With rVV10, we obtain for C10O10Re2 (C2/c) (remark: doubtful) a direction-averaged hole mass mh (harmonic mean) of 3.872 mₑ.
Measurements on Sb2AsS2 (C2/m) find a density of 5.21 g/cm³ (pääkkönenite, X-ray density). Calculations on monoclinic Sb2AsS2 (C2/m, No. 12) with HSE06+D3 yield a unit-cell parameter a of 10.80 angstrom, a b lattice parameter of 3.932 angstrom, a c of 12.46 angstrom, a volumetric mass density of 5.282 g/cm³, a mean nearest-neighbor separation of 2.451 angstrom and a β (conventional cell) of 114.6 deg.
With HISS, we obtain for monoclinic MgVF6 (C2/m, No. 12) (+1% biaxial strain parallel to (100)) a largest atomic spin magnetic moment of 0.833 μ_B.
With DFT-PBEsol, we obtain for hexagonal TiVIr6 (P-6m2, No. 187) (remark: without LO-TO splitting) an ω_max(Γ) of 263 cm^-1.
Measurements on unstrained Pt0.5Ni0.5 (alloy, disordered fcc, Fm-3m) find a band gap of 0 eV (a metal, no gap). Calculations on L10 NiPt (P4/mmm, No. 123) (+2.4% (100) biaxial strain, out-of-plane dimension fixed) with DFT-HSE06 yield a calculated band gap of 0.00 eV.
In experiments on InAs (F-43m), the volume is 27.79 Å³/atom (diffraction). With DFT-r2SCAN, we obtain for rock-salt indium arsenide (Fm-3m, No. 225) a mean atomic volume of 23.0 Å³/atom.
With SevenNet-l3i5 (machine-learned potential), we obtain for cubic AgPd4Sn (F-43m, No. 216) (cell parameters taken from AgCu4Sn) a vL (polycrystal) of 6.057 km s⁻¹, a S-wave velocity of the polycrystalline material of 2.007 km s⁻¹ and a Debye temperature from elastic constants of 278.5 K.
Calculations on tetragonal TaPt6Sn (P4/mmm, No. 123) with OFR2 yield a mean atomic volume of 15.9 Å³/atom.
With DFT-HSE06, we obtain for rhombohedral GeSnO3 (R3m, No. 160) an incompressibility of 122 GPa.
With DFT-PBEsol, we obtain for monoclinic C3H9Br2ITe (C2/c, No. 15) a G_Hill of 1.53 GPa, a Young's modulus (Voigt–Reuss–Hill average) of 4.08 GPa, a Hill-averaged Poisson ratio of 0.332, a vL (polycrystal) of 1.466 km s⁻¹ and a S-wave velocity of the polycrystalline material of 0.736 km s⁻¹.
Calculations on Cd3SbBr3 (Pm-3m) (-1.2% biaxial strain in the (111) plane) with PET-MAD-S 1.6 (machine-learned potential) yield a mean atomic volume of 27.9 Å³/atom.
With DFT-r2SCAN, we obtain for tetragonal CsNa2AsO4 (I-42m, No. 121) a formation energy per atom of -1.82 eV per atom.